Calculated properties

C30H15IN9 (P1), at 4 GPa | LDA | largest local spin magnetic moment μ_spin 0.000 μ_B
cubic Sr2UNiO6 (Fm-3m) | PBEsol+U | largest local spin magnetic moment μ_spin 1.630 μ_B
trigonal BaRhBiO6 (P-31c) | HSE06 | largest local spin magnetic moment μ_spin 1.141 μ_B
tetragonal LaCrCl2F4 (I4/mmm), ferromagnetic (001) sheets with alternating magnetization | HSE06 | largest local spin magnetic moment μ_spin 2.875 μ_B
orthorhombic CrPSiO (Pmc2_1), ↑↓↑↓ spin order | AM05 | largest local spin magnetic moment μ_spin 3.211 μ_B | energy relative to the ferromagnetically initialized state -199.1 meV per Cr atom
rhombohedral KRhF6 (R-3), +2% isotropic strain within the (10-10) plane | HSE06 | largest local spin magnetic moment μ_spin 1.360 μ_B
monoclinic Co2P2O7 (P2_1/c) | LAK | largest local spin magnetic moment μ_spin 2.749 μ_B
Ca3NiMnO6 (R-3c) | TASK (remark: not the ground state) | largest local spin magnetic moment μ_spin 2.979 μ_B [measured: ordered moment 2.2 μB (for Mn, neutron powder diffraction)]